GGA-PBE gives cubic PbCsBr<sub>3</sub> a V/N of 43.2 Å^3/atom. In experiments on it, the volume is 40.45 Å³/atom (diffraction).

GGA-PBEsol predicts that CdPoO3 (Cc) has a V/N of 14.7 Å^3/atom.

r2SCAN+rVV10 gives Ba3Si2As4 (C2/c) a V/N of 30.2 Å^3/atom. In the lab, Ba3Si2As4 (C2/c) shows a volume of 30.00 Å³/atom (diffraction).

r²SCAN predicts that orthorhombic VF<sub>3</sub> (No. 74) has a V/N of 14.4 Å^3/atom. In experiments on VF3 (R-3c), the volume is 12.95 Å³/atom (diffraction).